Calculated properties

According to HSE06, PdCN2 (space group #194) (remark: doubtful: a missing or small moment may come from starting with too little spin, or none) has a computed electronic band gap of 0.0 eV.
At the EAM (force field) level, Fe7Ni (space group Pmmm) shows an atomic volume of 11 Å³/atom.
At the HSE06 level, Cu2CdGeS2Te2 (space group #42) shows a computed electronic band gap of 0.8 eV.
At the evGW@r2SCAN level, rhombohedral sulfur (-2.25% biaxial strain parallel to (11-20)) shows an onset energy of strong light absorption (abs. coeff. 10/μm) of 5.306 eV, a reflectance at 589 nm of 15.08 %, a refractive index n (λ = 589 nm) of 2.270, an extinction coefficient k at 589 nm of 0.000, a refractive index n (λ = 193 nm) of 2.820 and an extinction coefficient k at 193 nm of 1.419. As measured, unstrained S (α, orthorhombic, Fddd) has a refractive index of 2.0377 (at 589 nm, orthorhombic).
According to HSE06, In2B2As3Bi (space group Fmm2) has a density of electronic states g(E) within roughly 0.2 eV on either side of the Fermi level of 0.331 states/eV per atom.
According to GFN1-xTB (tight binding), the tin germanide SnGe7 (space group #115) has a bulk elastic modulus of 69 GPa.
At the LDA level, L10 NiFe (space group #123) shows a density of electronic states g(E) within roughly 0.2 eV on either side of the Fermi level of 0.734 states/eV per atom, an average v_F of 3.932 10⁵ m/s, a spin polarization near the Fermi level of -5.43 % and a largest local spin magnetic moment μ_spin of 2.324 μ_B. Experiment gives Fe0.5Ni0.5 (alloy, Fm-3m) an ordered moment of 2.6 μB (for Fe, neutron diffraction and magnetometry).
According to r2SCAN, the barium aluminum titanium oxide BaAl2TiO6 (space group #121) has a harmonic average of the effective mass of holes over crystal directions of 1.189 m0.
According to r2SCAN, cadmium orthogermanate (space group #139) has a computed minimum direct band gap of 2.044 eV.
At the HSE06 level, MgBeGe2P4 (space group I-4) (on the lattice of MgBeSi2P4) shows a computed minimum direct band gap of 1.844 eV.
According to PBEsol, FeCo4Sn5 (space group P4/mmm) has an atomic volume of 15 Å³/atom.
According to PBEsol, intermetallic Ti5Nb (space group #38) (uniaxial ε_[001] = -3%, ε_⊥ = 0) has a density of electronic states g(E) within roughly 0.2 eV on either side of the Fermi level of 1.422 states/eV per atom, an elastic strain energy of 9.639 meV per atom and a uniaxial stress σ (positive in tension) of -5.297 GPa.
According to N12, the silver calcium gallium telluride AgCa2GaTe4 (space group #121) has a ΔH_f of -0.7 eV atom⁻¹.
According to r2SCAN, Ru9Pt (space group P-6m2) (at 2.5 GPa) has a density of electronic states g(E) within roughly 0.2 eV on either side of the Fermi level of 0.841 states/eV per atom.
At the PBEsol level, the chromium zinc nitride Cr2ZnN (space group #194) (remark: without LO-TO splitting) shows a maximum zone-center phonon frequency (no LO-TO splitting) of 640 cm⁻¹.
According to PET-OMat-S (machine-learned potential), intermetallic NiAg3 (space group #129) has an elastic stiffness c44 of 43.38 GPa, a Poisson's ratio (Hill) of 0.360, a polycrystalline longitudinal sound velocity of 3.773 km/s, a polycrystalline shear wave velocity of 1.765 km/s and a Debye temperature derived from elastic moduli of 234.9 K.
At the r2SCAN+D3(BJ) level, As2SSe2 (space group #12) (under 1 GPa pressure) shows an atomic volume of 23 Å³/atom.
According to PBEsol, CdGeS2 (space group #123) has a density of electronic states g(E) within roughly 0.2 eV on either side of the Fermi level of 0.090 states/eV per atom, an isotropic shear modulus μ (Hill approximation) of 40.69 GPa, a VRH Young's modulus of 104.1 GPa, an elastic stiffness c11 of 132.2 GPa, an elastic stiffness c12 of 70.95 GPa and an elastic stiffness c13 of 34.03 GPa.
At the PBEsol+SOC level, CuAs2O6 (space group #2) (-2.4% strain applied along the [010] axis) shows a largest local spin magnetic moment μ_spin of 0.576 μ_B and a maximum absolute site-resolved orbital moment m_orb of 0.042 μ_B.
According to r2SCAN, the gold copper aluminum telluride Au2CuAlTe4 (space group #39) has a density of electronic states g(E) within roughly 0.4 eV on either side of the Fermi level of 0.520 states/eV per atom and a total-energy difference E − E(ordered I-42m) of 5.535 meV per atom.
According to MACE-MPA-0 (machine-learned potential), the gadolinium nickel aluminum germanide GdNiAl4Ge2 (space group #166) has an isotropic shear modulus μ (Hill approximation) of 39.69 GPa, a VRH Young's modulus of 101.7 GPa, an elastic stiffness c11 of 137.8 GPa, an elastic stiffness c12 of 47.56 GPa, an elastic stiffness c13 of 51.21 GPa and an elastic stiffness c33 of 122.5 GPa.
At the LDA level, intermetallic Co5Pd3 (space group #160) (FM) shows a density of electronic states g(E) within roughly 0.2 eV on either side of the Fermi level of 1.145 states/eV per atom, a spin polarization near the Fermi level of -68.29 % and a largest local spin magnetic moment μ_spin of 1.938 μ_B.
At the r2SCAN level, SrCaPd2Sn4Si2 (space group #5) shows a theoretical density of 6.130 g/cm³, a mean nearest-neighbor separation of 2.715 Å, an a-axis length of 6.717 Å, a b of 10.77 Å, a c of 6.590 Å and a β (conventional cell) of 97.92 °.
According to HSE06+D3(BJ), C6H14AgN4O12 (space group #2) has a computed electronic band gap of 0.0 eV.
According to PBEsol, Z-phase TaCrN (space group P4/nmm) has a ΔH_f of -0.9 eV atom⁻¹.
According to r2SCAN, TiAl3-type Pd3In (space group #139) (-1% biaxial strain parallel to (001)) has an a-axis length of 4.085 Å, a c of 7.663 Å, a theoretical density of 11.27 g/cm³, a mean nearest-neighbor separation of 2.800 Å, a shortest center-to-vertex distance in the Pd coordination polyhedron of 2.800 Å and a maximum first-shell Pd–neighbour separation r_max of 2.889 Å. As measured, unstrained Pd3In (I4/mmm) has a = 4.1, c = 7.476 Å.
According to PBEsol, the sodium scandium silver chloride NaScAg2Cl6 (space group #146) (under 6 GPa pressure) (remark: doubtful) has an electron effective mass of 2.45 m0.
According to WC, the rubidium vanadium bromide RbVBr3 (space group #194) has a largest local spin magnetic moment μ_spin of 2.535 μ_B. In experiments on it, the ordered moment is 1.53 μB (for V, neutron diffraction).
At the LAK level, K2SiAsP (space group Ima2) (remark: doubtful: it includes the strain energy of another functional's geometry) shows a ΔH_f of -0.6 eV atom⁻¹.
At the PET-OMAD-S (machine-learned potential) level, Pb2Sn2STe3 (space group #123) shows a frequency of the lowest Γ-point optical mode (negative values denote imaginary frequencies) of -116.9 cm⁻¹.
According to HSE06, the calcium lanthanum palladium silicide CaLa3Pd2Si2 (space group #1) (remark: doubtful: it includes the strain energy of another functional's geometry) has a ΔH_f of -0.8 eV atom⁻¹.
At the PET-OMat-S (machine-learned potential) level, Ce2AsCl2I (space group #99) (+3% strain applied along the [001] axis) shows an atomic volume of 27 Å³/atom.